Calculated properties

Compound  Space group  System  Functional  Remark  Result  experimental value
MgZn3O4  P3m1  +0.5% biaxial strain in the (0001) plane  PBE  -  volume 12.4 Å³ per atom  -
YLuGa2O6  I-42m  at 2.5 GPa  PBE  -  volume 11.0 Å³ per atom  -
Pd4Ni4Ge3Si5  Pm  -  MACE-MPA-0 (machine-learned potential)  without LO-TO splitting  top optical phonon 353 cm⁻¹  -
MnCuZnAl  P4mm  at 4 GPa  PBE  -  lattice constant a 2.735 Å; lattice constant c 6.841 Å; density 6.844 g/cm³; mean distance to the nearest neighbour 2.572 Å; shortest distance from Al to its first shell of neighbours 2.568 Å; longest distance from Al to its first shell of neighbours 2.735 Å  -
V2InC  P63/mmc  +3% uniaxial strain along [1-100], other dimensions held  PBE  -  density of states within about 0.2 eV of the Fermi level 0.787 states/eV per atom; energy relative to the unstrained cell 10.85 meV/atom; uniaxial stress, positive in tension 7.417 GPa  -
rutile-type CaBr2  -  -  PBE+D3(BJ)  -  computed band gap 4.44 eV  -
dhcp Pd  P63/mmc  +2% biaxial strain in the (0001) plane  PET-OMat-S (machine-learned potential)  -  volume 15.7 Å³ per atom  unstrained Pd (Fm-3m): volume = 14.75 Å³/atom (diffraction)
TaPtS4  P2/m  -  PBE+D3(BJ)  -  energy of formation -0.66 eV per atom  -
Sr2HfPbO6  P4/mmm  -  SevenNet-l3i5 (machine-learned potential)  without LO-TO splitting  top optical phonon 717 cm⁻¹  -
In4AlSb5  Cm  -  PET-OMat-S (machine-learned potential)  -  lowest optical phonon at the zone centre (negative if imaginary) 33.35 cm⁻¹  -
GaAlSbBi  Pmm2  -  PET-MAD-S 1.6 (machine-learned potential)  -  bulk modulus 47 GPa  -
TaNbO4  Cmmm  at 4 GPa  PBE  -  density of states within about 0.2 eV of the Fermi level 0.472 states/eV per atom  -